compound, symmetry, case, theory, remark, result, measured
ZrTaNb, P3m1, -, r²SCAN, -, volume 19 Å³ per atom, -
Zr2Nb3Cr, #166, -, OFR2, doubtful: it includes the strain energy of another functional's geometry, formation energy 0.1 eV per atom, -
UCuBi2, #129, -, PBEsol, not the ground state, elastic constant C13 58.03 GPa; elastic constant C33 106.8 GPa; elastic constant C44 43.05 GPa; largest spin moment on one atom 2.206 μB; Poisson's ratio (Hill average) 0.328; longitudinal speed of sound in a polycrystal 3.102 km/s, -
Ca3SiO, #74, -1% uniaxial strain along [100], evGW@r2SCAN, -, calculated smallest direct gap 0.926 eV, "unstrained Ca3SiO (Imma): band gap 0.87 eV (powder, diffuse reflectance)"
TaPtS3Se, #156, -, vdW-DF3-opt2, -, density of states within about 0.2 eV of the Fermi level 0.365 states/eV per atom, -
Sn3Ge2, #8, -, PBEsol, -, volume 23 Å³ per atom, -
SnGeSeTe, #160, +1% biaxial strain in the (10-10) plane, mBJ, -, calculated smallest direct gap 0.630 eV, -
Li2LaNi, #63, -, r²SCAN, -, density 4.277 g/cm³; mean distance to the nearest neighbour 2.680 Å; lattice constant a 3.758 Å; lattice constant b 9.688 Å; lattice constant c 9.021 Å; mean distance from the Li site to its 12 nearest neighbours 3.116 Å, -
VCu7, #225, -, HSE06, -, net magnetic moment 0.4 μB per atom, -
HgZnO2, #166, -2.4% biaxial strain in the (10-10) plane, SCAN, doubtful: a label or description may not fit the structure that was computed, hole mass (harmonic mean over directions) 1.122 m_e, -
CuGaSnSe4, #82, +1% biaxial strain in the (001) plane, r²SCAN, -, volume 25 Å³ per atom, -
LaMnP2, R-3m, on the lattice of LaTiP2, PBEsol, -, net magnetic moment 0.5 μB per atom, -
L12 ScPd3, -, -, r²SCAN, -, formation energy -0.9 eV per atom, -
TiPt3SiGe, #187, -, PBEsol, -, net magnetic moment 0.1 μB per atom, -
Ba5Se4Te, #87, -, r²SCAN, -, hole mass (harmonic mean over directions) 0.518 m_e, -
In4O3, #139, -, revTPSS, -, calculated band gap 0.0 eV, -
W3Pt, #223, on the lattice of Nb3Pt, PBEsol, -, Poisson's ratio (Hill average) 0.336; longitudinal speed of sound in a polycrystal 4.208 km/s; transverse speed of sound in a polycrystal 2.090 km/s; elastic Debye temperature 272.4 K, -
Zr5C4O, #166, -, r2SCAN+D3(BJ)-ATM, -, volume 13 Å³ per atom, -
cubic titanium dihydride, -, -, PBEsol, "doubtful: the cells may differ in a second way, such as a distortion that only some of them made, so their differences needn't come from the stated change; without LO-TO splitting", highest zone-center phonon frequency 1312 cm⁻¹, -
PbMn2Cl6, P-31m, +1% uniaxial strain along [0001], PBEsol, -, volume 25 Å³ per atom, -
Au2InGa4, #12, -, PET-MAD-S 1.6 (machine-learned potential), -, lowest optical phonon at the zone centre (negative if imaginary) 25.24 cm⁻¹, -
CrOCl (chromium(III) oxychloride), -, "two-dimensional (2D) nanosheet, +1% uniaxial strain in its plane, at right angles to a shortest lattice vector, other dimensions held", HSE06, -, electron affinity 4.3 eV, -
Au8AgIn2, #12, -, PBEsol, -, volume 18 Å³ per atom, -
MgLi2SnSe4, I-4, -, PET-MAD-S 1.6 (machine-learned potential), -, lowest optical phonon at the zone centre (negative if imaginary) 70.59 cm⁻¹, -